Simulation summary

[r2SCAN] ordered NaBr₀.₂Cl₀.₈ [R3̄m]: K_0 = 26 GPa
[r2SCAN] ScIrCu [Imma]: K_0 = 178 GPa
[r2SCAN+rVV10] SiB3 [Imma]: K_0 = 165 GPa
[r2SCAN] TiTcGa [I4mm]: K_0 = 186 GPa
[r2SCAN] Ag₈Se [I4/mmm]: K_0 = 95 GPa
[r2SCAN] Ba122 (BaFe₂As₂) [I4/mmm]: K_0 = 60 GPa; vs experiment: bulk modulus = 65.7 GPa (tetragonal ThCr2Si2-type, 300 K, high-pressure synchrotron powder XRD)
[r2SCAN] Ir7Sn [Fm-3m]: K_0 = 330 GPa
[r2SCAN+rVV10] CaSb₄Te₇ [P3̄m1]: K_0 = 32 GPa
[r2SCAN+rVV10] La-123 (La-123): K_0 = 131 GPa
[r2SCAN] NaLa₄Te₅ [Immm]: K_0 = 47 GPa
[r2SCAN] RuSi₄P₄ [P1]: K_0 = 128 GPa
[r2SCAN+rVV10] YZr2N3 [P-3m1]: K_0 = 235 GPa
[r2SCAN] GaTi₃N₂ [P6₃/mmc]: K_0 = 195 GPa
[r2SCAN+rVV10] HgInAsSe [R3m]: K_0 = 56 GPa
[PBEsol] V₃AsN [Cmcm]: K_0 = 216 GPa
[r2SCAN] La₂PtSi [Amm2]: K_0 = 71 GPa
[r2SCAN] ZnPo [F-43m]: K_0 = 42 GPa
[r2SCAN] Co₂CuGe₂ [Pnma]: K_0 = 144 GPa
[r2SCAN] ScTa₂Al₄ [I4/mmm]: K_0 = 132 GPa
[r2SCAN] ZnInAlO₄ [Cmcm]: K_0 = 176 GPa
[r2SCAN] UAu₄ [I4/m]: K_0 = 109 GPa
[PBEsol] Hf4CoAg [P4/mmm]: K_0 = 135 GPa
[r2SCAN+rVV10] AgIn₃P₂Te₂ [P4̄m2]: K_0 = 56 GPa
[LDA] Nb₃Te [Pm3̄n]: K_0 = 192 GPa
[r2SCAN] Y2AuTe [Cmcm]: K_0 = 72 GPa
[r2SCAN] RbMn₄O₈ [C2/m]: K_0 = 157 GPa
[r2SCAN+rVV10] Cu₃Sn₄ [C2/m]: K_0 = 85 GPa
[r2SCAN+rVV10] RbInH₂ [Cmcm]: K_0 = 17 GPa
[r2SCAN] zinc blende beryllium polonide: K_0 = 51 GPa
[r2SCAN] Co4Ga3Pb [R-3m]: K_0 = 118 GPa
[r2SCAN+rVV10] ZrSe₅ [Cmcm]: K_0 = 30 GPa
[r2SCAN+rVV10] AgCd₂ScSe₂S₂ [Cm]: K_0 = 35 GPa